Within PBE, rubidium auride (space group Pm-3m) (-3% biaxial strain parallel to (001)) is found to have an energy relative to the unstrained cell of 5.220 meV/atom and a mean in-plane stress, positive in tension of -0.741 GPa.
Within HSE06@PBE, ZnMgO<sub>2</sub> (space group P3m1) (at p = 1.5 GPa) is found to have a calculated band gap of 3.63 eV. Experiment gives Mg0.5Zn0.5O (alloy) a band gap of 4.5 eV (film).
Within PBE, hexagonal La2O3 (space group P-3m1) is found to have a static dielectric constant of 30.1. In the lab, it shows a static permittivity of 30 (approximate value).
Cu<sub>3</sub>Co<sub>3</sub>FeNb (space group P-4m2) was studied in PBEsol, where its formation energy equals 0.05 eV/atom.
TaPb<sub>2</sub>LuO<sub>6</sub> (space group R3) was studied in MACE-MPA-0 (machine-learned potential), where its volume equals 15.6 Å³/atom.
Li3Cu4NbO8 (space group C2/m) (-2.4% uniaxial strain along [001]) was studied in PBEsol, where its volume equals 9.5 Å³/atom.
BST 50/50 (space group Pmm2) (+2.25% [100] uniaxial strain) was studied in PBE, where its calculated band gap equals 1.88 eV. In experiments on Ba0.5Sr0.5TiO3 (alloy, Pm-3m), the optical gap is 3.05 eV (film, spin-coated at 5500 rpm on Si, annealed at 850 C, Tauc plot from reflectance).
NbGaCGe (space group R3m) was studied in PBE, where its formation energy equals 0.26 eV/atom.
Cd3SSeTe (space group P3m1) was studied in r2SCAN, where its electron effective mass equals 0.10 m_e.
Within GLLB-SC, PtSn<sub>2</sub>S<sub>5</sub>Se (space group P3m1) is found to have a hole mass (harmonic mean over directions) of 1.528 m_e.
Within MACE-MPA-0 (machine-learned potential), MgSiSb<sub>2</sub> (space group Pna2<sub>1</sub>) is found to have a volume of 31.1 Å³/atom.
Within r2SCAN+D3(BJ), rhombohedral Mg2AsBr (space group R3m) is found to have a formation energy of -0.93 eV/atom.
zinc(II) sulfide (space group P6<sub>3</sub>mc) (initially P63mc, polymorph 1) was studied in HSE06@PBE, where its calculated smallest direct gap equals 3.429 eV. As measured, ZnS (F-43m) has a band gap of 3.7 eV (295 K, optical transmission).
Within LAK, WTa3O8 (space group Pmmm) is found to have a density of states within about 0.4 eV of the Fermi level of 0.387 states/eV per atom.
Within MACE-MPA-0 (machine-learned potential), GeSnO3 (space group Amm2) (on the lattice of GeTiO3) (remark: without LO-TO splitting) is found to have a highest zone-center phonon of 820 cm-1.
ZnPbSSe (space group P3m1) was studied in LDA, where its calculated smallest direct gap equals 1.301 eV.